Volume: theory against experiment

C12H30I4N2 (C2/m): experiment: 11.72 Å³/atom (295 K, diffraction) | calculated: r2SCAN+D3(BJ)-ATM 11.43 Å³/atom; r²SCAN 12.1 Å³/atom; PBEsol 11.81 Å³/atom
HoNi4B (P6/mmm): experiment: 12.37 Å³/atom (300 K, diffraction) | calculated: r²SCAN 12 Å³/atom; PBE 12.27 Å³/atom
Pr3GeO5(PO4) (P21/c): experiment: 13.76 Å³/atom (diffraction) | calculated: r²SCAN 13.94 Å³/atom
C6H4CrErNO6 (P212121): experiment: 11.57 Å³/atom (298 K, diffraction) | calculated: r2SCAN+rVV10 11.2 Å³/atom
C10H24Cl4CuN4S2 (P-1): experiment: 10.72 Å³/atom (293 K, diffraction) | calculated: r2SCAN+rVV10 10.15 Å³/atom
(H3O)2SO4·6H2O (Cc): experiment: 9.64 Å³/atom (diffraction) | calculated: r2SCAN+rVV10 8.86 Å³/atom
palmierite-type Ba3Nb2O8: experiment: 17.29 Å³/atom (diffraction) | calculated: LDA 16.35 Å³/atom; r²SCAN 17.43 Å³/atom; PBEsol 16.98 Å³/atom
BaCu2SnSe4 (Ama2): experiment: 26.37 Å³/atom (298 K, diffraction) | calculated: HSE06 26.92 Å³/atom; PBE 27.44 Å³/atom; r²SCAN 26.7 Å³/atom